Simulation summary

InGa4As5 (space group Imm2) / r2SCAN+rVV10 / B0: 71 GPa
Li₂Sn₂S₃ (space group C2/m) / r2SCAN+rVV10 / B0: 22 GPa
ordered Ba₀.₈Sr₀.₂O (space group R3̄m) / r2SCAN+rVV10 / B0: 82 GPa
Ti₂TaCo (space group P4/mmm) / r2SCAN+rVV10 / B0: 161 GPa
Sc₃S₂ (space group R3̄m) / r²SCAN / B0: 88 GPa
Ni₃Sn₄ (space group C2/m) / r²SCAN / B0: 113 GPa
LiGeSbTe3 (space group P3m1) / r2SCAN+rVV10 / B0: 37 GPa
SnAs₄O₁₂ (space group Pbcn) / r²SCAN / B0: 51 GPa
Li₂BaGeSe₄ (space group I4̄2m) / r²SCAN / B0: 36 GPa
double perovskite Cs₂NaBiBr₆ / r2SCAN+rVV10 / B0: 20 GPa
Ho₃TlN (space group Pm3̄m) / r²SCAN / B0: 99 GPa
orthorhombic Bi₂MoO₆ / r²SCAN / B0: 46 GPa
monoclinic HfO2 (space group P21/c) / r2SCAN+U / B0: 207 GPa [lab value: bulk modulus = 195 GPa (X-ray diffraction under pressure)]
SrCu₂O₂ (space group I4₁/amd) / r2SCAN+U / B0: 84 GPa
Na₂Sr₂Ag₁₅ (space group R3̄m) / GGA-PBEsol / B0: 75 GPa
OsAs₄ (space group C222₁) / r²SCAN / B0: 129 GPa
Ga2AlTe3 (space group C2/m) / r²SCAN / B0: 15 GPa
MnBe₂ (space group P6₃/mmc) / r²SCAN / B0: 104 GPa
Y5Zr3N8 (space group R-3m) / r²SCAN / B0: 204 GPa
Pr₂Ir₃Si₅ (space group Ibam) / r²SCAN / B0: 166 GPa
NiNb₃Se₆ (space group P6₃22) / r²SCAN / B0: 75 GPa
VMo₃ (space group Fm3̄m) / r²SCAN / B0: 258 GPa
TiTaN₂ (space group P4/mmm) / r²SCAN / B0: 327 GPa
Ni8AlSi2 (space group R-3c) / r²SCAN / B0: 212 GPa
BaPd₂Al (space group Pmmn) / r2SCAN+rVV10 / B0: 58 GPa
Li₄TeO₅ (space group P1̄) / r²SCAN / B0: 83 GPa
Pd₃Ag (space group Cmmm) / r²SCAN / B0: 160 GPa
V₃Al₂O (space group P4₁32) / GGA-PBEsol / B0: 194 GPa
aluminum tetraoxycarbide (Al₄CO₄) (space group Cmc2₁) / r2SCAN+rVV10 / B0: 139 GPa
Ce(AsO₄)F (space group Pnma) / r2SCAN+rVV10 / B0: 99 GPa
silver antimony telluride (AgSbTe₂) (space group R3̄m) / r²SCAN / B0: 52 GPa [lab value: AgSbTe2 (rocksalt (B1), disordered Ag/Sb, Fm-3m): bulk modulus = 45 GPa (powder, 300 K, high-pressure X-ray diffraction)]
sinnerite (Cu₆As₄S₉) / r2SCAN+rVV10 / B0: 69 GPa